Calculated properties

GaAlNSb (space group P3m1)
functional: PBEsol
volume: 18.6 Å³/atom

TaWMoS$_{6}$ (space group P3m1)
functional: rVV10
volume: 18.9 Å³/atom

strontium magnesium tungstate (space group I4/m), biaxially strained by +1% in the (001) plane
functional: r2SCAN
volume: 12.5 Å³/atom

sodium chloride (space group P6$_{3}$/mmc)
functional: PBEsol
volume: 26.9 Å³/atom
observed: NaCl (Fm-3m): volume = 22.43 Å³/atom (298 K, diffraction)

Ba$_{2}$ZrTiO$_{6}$ (space group P4mm)
functional: PBEsol
volume: 13.8 Å³/atom

CdZnO2 (space group R3m), +1.5% biaxial strain in the (10-10) plane
functional: PBE
volume: 14.6 Å³/atom

Rb$_{2}$CuBiF$_{6}$ (space group P4/mmm)
functional: PBE
volume: 20.0 Å³/atom

HfTi$_{3}$VN$_{5}$ (space group Cm), biaxially strained by +1% in the (100) plane
functional: GFN1-xTB (tight binding)
volume: 8.9 Å³/atom

MgMn (space group Pm$\bar{3}$m)
functional: PBEsol
volume: 16.2 Å³/atom

CsLiAu$_{2}$Cl$_{6}$ (space group I$\bar{4}$m2), pressurized to 1.5 GPa
functional: vdW-DF-cx
volume: 26.3 Å³/atom

Li2MnFeO4 (space group P2), +1.5% uniaxial strain along [010]
functional: PBEsol
volume: 8.7 Å³/atom

Zn$_{2}$SeTe (space group P3m1), biaxially strained by +2% in the (0001) plane
functional: PBEsol
volume: 25.7 Å³/atom